Calculated properties

compound & space group & case & theory & remark & result & observed \\
\hline
rutile iridium(IV) oxide & - & Si replacing Ir, sublattice concentration 1/8 & r²SCAN & - & N(E) within ~0.4 eV of E$_{F}$ 0.418 states/eV per atom & - \\
HgSn$_{3}$ & P6$_{3}$/mmc & (0001) face, t$_{film}$ = 8.2 Å & PET-OMAD-S (machine-learned potential) & - & surface energy per unit area 0.32 J m⁻² & - \\
ordered PbS$_{0.5}$Se$_{0.5}$ & R$\bar{3}$m & (10$\bar{1}$0) face, t$_{film}$ = 3.7 Å & GGA-PBEsol & - & electron affinity (EA) 3.82 eV & - \\
cubic barium zirconium oxide & - & - & PET-MAD-S 1.6 (machine-learned potential) & - & atomic volume 14.8 Å³ per atom & volume 14.73 Å³/atom (diffraction) \\
BPS4 & I222 & neutral P-on-S antisite, under +2.4% of biaxial strain in the (001) plane, 36-atom cell, from the pure elements & PBEsol+D3(BJ) & doubtful: it includes the strain energy of another functional's geometry & formation enthalpy 2.03 eV & - \\
orthorhombic barium dibromide & - & (001) face, t$_{film}$ = 19.7 Å & GGA-PBEsol & - & ionisation energy 6.16 eV & - \\
1T-SSeTi & - & 2D slab, 1-layer & rVV10 & - & cleavage energy E$_{cl}$ 0.43 J m⁻² & - \\
C$_{2}$PbSi & P3m1 & (11$\bar{2}$0) face, t$_{film}$ = 6.8 Å & HSE06@PBE & - & electron affinity (EA) 4.42 eV & - \\